PbWO4 (C2/c), neutral W vacancy, 24-atom cell, from the pure elements | LDA (remark: doubtful) | energy of formation: 13.65 eV
MoSe$_2$, isolated sheet | HSE06@PBE | VBM depth below vacuum: 5.42 eV
RbMg$_4$ScAs$_4$ (P2/m), neutral magnesium monovacancy (7-fold site), vs. pure elements, 30 atoms/cell | PBE (remark: doubtful: it includes the strain energy of another functional's geometry) | energy of formation: 2.71 eV
MnCoSi (Pnma) | PBE | mean density of states in a window of roughly ±0.4 eV centred on E$_F$: 0.647 states/eV per atom | spin polarisation near the Fermi level: -23.98 % | largest atomic spin magnetic moment: 2.903 μB [experiment: ordered moment 2.6 μB (for Mn, 4.2 K, neutron diffraction)]